When InGeTe3 (R-3, #148) (under biaxial strain of -4.5% in the (0001) plane, other dimensions fixed) is calculated with r2SCAN+D3(BJ), the total energy per atom referenced to zero strain is 46.23 meV/atom and the avg. in-plane stress (+ = tension) is -5.613 GPa.
We ran MACE-MPA-0 (machine-learned potential) on LaZr2Al (Cmcm, #63) (remark: without LO-TO splitting) and found that its ω_max(Γ) is 191 cm-1.
We ran PET-OMat-S (machine-learned potential) on Sr2MgNbO6 (C2/m, #12) (under biaxial strain of +3% in the (001) plane, other dimensions fixed) and found that its total energy per atom referenced to zero strain is 18.74 meV/atom and its avg. in-plane stress (+ = tension) is 7.043 GPa.
When Na2MnF6 (P-31m, #162) is calculated with DFT (PBEsol), the formation enthalpy is -2.60 eV per atom.
When Nb3MoRu2 (P4/mmm, #123) is calculated with DFT (PBEsol) (remark: without LO-TO splitting), the ω_max(Γ) is 249 cm-1.
We ran hybrid DFT (HSE06) on Hf3Nb3Pt2 (Pmm2, #25) (uniaxial strain ε = -1.5% along [010]) and found that its calculated energy band gap is 0.00 eV.
When Al4BSb5 (I-4m2, #119) is calculated with mTASK, the hole eff. mass (directional harmonic avg.) is 0.211 m_e.
We ran r2SCAN+rVV10 on Hf4CB (I4_1md, #109) (in the Hf4CN lattice) and found that its calculated energy band gap is 0.00 eV.
We ran HISS on MnFeZn4 (Immm, #71) ([100]–[001] shear strain: +2.25%) and found that its calculated energy band gap is 0.00 eV.
When Hf6CuGa2 (P-62m, #189) is calculated with DFT (PBEsol), the formation enthalpy is -0.31 eV per atom.
We ran hybrid DFT (HSE06) on InGa2AlSb4 (Aem2, #39) (remark: doubtful: it includes the strain energy of another functional's geometry) and found that its energy relative to the I-4 ordering is 2.445 meV/atom.
In the lab, AgBiSe2 (P-3m1) at ambient pressure shows a band gap of 0.6 eV (at an unstated temperature). We ran hybrid DFT (HSE06) on rhombohedral AgBiSe2 (R-3m) (at 1.5 GPa) and found that its calculated energy band gap is 0.76 eV.
When Ti4InCN2 (P-6m2, #187) is calculated with RPA@r2SCAN, the formation enthalpy is -1.15 eV per atom.
We ran DFT (PBEsol) on ZrRuOsAl (F-43m) and found that its compression modulus is 221 GPa.
When AuGe4 (Ccce, #68) ((010)-plane biaxial strain: +1.2%) is calculated with hybrid DFT (HSE06), the calculated energy band gap is 0.00 eV.
We ran DFT (r2SCAN) on Co6CuAg (Pmm2, #25) (external pressure of 7.5 GPa) and found that its mean atomic volume is 11.3 Å^3/atom.